How well do first-principles methods describe NaInBr4 (P212121)?

Volume. Calculations give 31.33 Å³/atom with r2SCAN+rVV10 and 33.27 Å³/atom with r²SCAN. Measurements give 32.80 Å³/atom (diffraction).